- α-AlF3 [R-3c]: BLYP V/N 12 A^3/atom; vs lab value: volume 10.92 Å³/atom (diffraction)
- fcc calcium [Fm-3m]: DFT (PBE) V/N 41 A^3/atom; vs lab value: volume 43.63 Å³/atom (299 K, diffraction)
- TiTaW2 [P4mm]: EAM (force field) V/N 17 A^3/atom
- IrRhCu6 [P-6m2]: DFT (PBEsol) V/N 12 A^3/atom
- Ti2AlC MAX phase [P63/mmc], at 5 GPa: DFT (PBE) V/N 14 A^3/atom
- antifluorite lithium oxide: DFT (PBE) V/N 8 A^3/atom; vs lab value: volume 8.22 Å³/atom (diffraction)
- pyrite-type platinum dibismuthide: PET-OMAD-S (machine-learned potential) V/N 25 A^3/atom; vs lab value: volume 25.09 Å³/atom (diffraction)
- yttrium orthovanadate [I4_1/amd]: PET-OMAD-S (machine-learned potential) V/N 13 A^3/atom; vs lab value: volume 13.28 Å³/atom (diffraction)
- TiAg3 [P4/mmm]: DFT (PBE) V/N 18 A^3/atom
- face-centered cubic zirconium: r2SCAN meta-GGA V/N 23 A^3/atom; vs lab value: Zr (Im-3m): volume 23.72 Å³/atom (diffraction)
- B2NAs [P-4m2], -1.5% uniaxial strain along [110]: revTPSS V/N 9 A^3/atom
- Lu3InP [Pm-3m]: optB88-vdW V/N 26 A^3/atom
- TiCuCoAl [P4mm]: PET-OMat-S (machine-learned potential) V/N 13 A^3/atom
- In2BP2As [I-4m2]: PET-OMAD-S (machine-learned potential) V/N 21 A^3/atom
- zinc oxide: vdW-DF-cx V/N 12 A^3/atom; vs lab value: volume 11.80 Å³/atom (diffraction)
- WSi [Pm-3m]: DFT (PBEsol) V/N 14 A^3/atom
- Ga3P2Sb [I-4m2]: r2SCAN+D3(BJ) V/N 23 A^3/atom
- rock-salt barium selenide: DFT (PBEsol) V/N 35 A^3/atom; vs lab value: volume 35.94 Å³/atom (diffraction)
- vacancy-ordered double perovskite Cs2TeCl6 [Fm-3m]: DFT (PBEsol) V/N 32 A^3/atom; vs lab value: volume 31.69 Å³/atom (diffraction)
- MoCu [P4/nmm]: EAM (force field) (remark: doubtful: it relaxed to a cell whose proportions differ from the given one's by over 8%) V/N 15 A^3/atom
- YAg [R-3m]: PET-OMAD-S (machine-learned potential) V/N 23 A^3/atom; vs lab value: YAg (Pm-3m): volume 23.70 Å³/atom (diffraction)
- wurtzite AlP [P63mc]: DFT-LDA V/N 20 A^3/atom
- AlGa2N2P [I-4m2]: DFT (PBEsol) V/N 14 A^3/atom
- Ga2InAs2Sb [I-4m2]: MACE-MPA-0 (machine-learned potential) V/N 28 A^3/atom
- Al3PSb2 [Imm2]: DFT-LDA V/N 25 A^3/atom
- γ-titanium aluminide [P4/mmm], at 10 GPa: r2SCAN meta-GGA V/N 15 A^3/atom
- quicklime, at 5 GPa: DFT (PBEsol) V/N 13 A^3/atom; vs lab value: CaO (Fm-3m) at ambient pressure: volume 13.97 Å³/atom (293 K, diffraction)
- LiTiO2 [I4_1/amd]: DFT (PBE) V/N 9 A^3/atom
- B2PSb [R3m], +1% biaxial strain in the (0001) plane: DFT (PBEsol) V/N 15 A^3/atom
- CuAu-ordered InGaP2 [P-4m2], +2% biaxial strain in the (001) plane: AM05 V/N 23 A^3/atom
- wurtzite magnesium sulfide [P6_3mc]: DFT (PBEsol) V/N 23 A^3/atom; vs lab value: MgS (Fm-3m): volume 17.61 Å³/atom (diffraction)
- matlockite (PbFCl): PET-OMAD-S (machine-learned potential) V/N 20 A^3/atom; vs lab value: volume 20.32 Å³/atom (diffraction)